Calculated properties

At the DFT (r2SCAN) level, Ni8Cu3Ga4Sn2Ge2 in R-3m shows a ρ_calc of 8.63 g cm⁻³, a formation energy with respect to competing phases of 40 meV/atom, a cohesion energy of 4.16 eV per atom and a total DOS at the Fermi energy of 0.37 per eV per atom.
At the hybrid DFT (HSE06) level, monoclinic Cu3Sc2AlO6 in C2/m shows a calculated smallest direct gap of 3.71 eV.
According to r²SCAN+rVV10, a triclinic KNa5(C2O4)3(0 0 1) slab in P-1 has a specific surface energy of 0.39 J/m^2.
Experiment gives YRh (Pm-3m) a volume of 19.77 Å³/atom (diffraction). At the DFT (r2SCAN) level, B2 YRh in Pm-3m shows an average volume per atom of 19.9 Å3/atom.